Within DFT-PBEsol, Ni3N (space group P6322, no. 182) (+2.4% biaxial strain in (10-10), no Poisson relaxation) is found to have a lowest Γ-point phonon frequency excluding acoustic modes (imaginary reported as negative) of 138.1 cm-1.
Within DFT-PBEsol, Sr2In2O2Te3 (space group C2/m, no. 12) (cell parameters taken from Sr2Bi2O2Te3) (remark: doubtful) is found to have an ε∞ (isotropic average) of 10.25 and a long-wavelength index of refraction (isotropic average) of 3.202.
Within PET-OMat-S (machine-learned potential), CsCl-type CoFe (-3% biaxial strain in (111), no Poisson relaxation) is found to have an E_strain of 24.70 meV/atom and a mean in-plane stress (negative in compression) of -8.384 GPa.
Within hybrid DFT (HSE06), NaCd2GaO4 (space group I-42m, no. 121) is found to have a theoretical minimum vertical band gap of 2.482 eV and a hole conductivity effective mass (directional harmonic mean) of 0.849 m_0.
In the lab, CaCuO2 (infinite-layer, P4/mmm) shows a highest zone-centre phonon of 573 cm⁻¹ (film, 300 K, infrared reflectivity). Within DFT-PBEsol, CaCuO2 (space group P4/mmm) (+1.5% uniaxial strain along [110]) (remark: without LO-TO splitting) is found to have a highest phonon wavenumber at q = 0 (without LO–TO splitting) of 585 cm-1.
ZnCd3At8 (space group P-3m1) was studied in PET-MAD-S 1.6+D3(BJ) (machine-learned potential), where its atomic volume equals 36.5 Å³/atom.
AlB4N3P2 (space group R3m) was studied in LAK, where its electron effective mass equals 0.45 m_0.
Within HSEsol, Ca2MoO5 (space group C2, no. 5) is found to have a theoretical electronic band gap of 4.55 eV.
Measurements on GaBO3 (R-3c) find a = 4.566, c = 14.176 Å (single crystal, 100 K, single-crystal X-ray diffraction). calcite-type GaBO3 (space group R-3c) was studied in DFT (r2SCAN), where its ρ equals 4.956 g/cm^3, its average nearest-neighbor distance ⟨dNN⟩ equals 1.502 angstrom, its length of lattice vector a equals 4.582 angstrom, its unit-cell edge length c equals 14.21 angstrom and its mean interatomic distance between gallium and its 6 nearest neighbouring atoms equals 1.996 angstrom.
In experiments on unstrained YAlO3 (perovskite), the refractive index is 1.94 (emission peak 347 nm). YAlO3 (space group Imma, no. 74) (-3% uniaxial deformation along [100], cell otherwise fixed) was studied in HSE06+BSE, where its 589 nm refractive index with excitonic contributions included equals 2.065.
HfTaN (space group P3m1, no. 156) (cell parameters taken from HfZrN) was studied in PET-OMat-S (machine-learned potential) (remark: without LO-TO splitting), where its highest phonon wavenumber at q = 0 (without LO–TO splitting) equals 447 cm-1.
Within hybrid DFT (HSE06), LiSb3O4Cl2 (space group Amm2) is found to have a theoretical electronic band gap of 2.81 eV.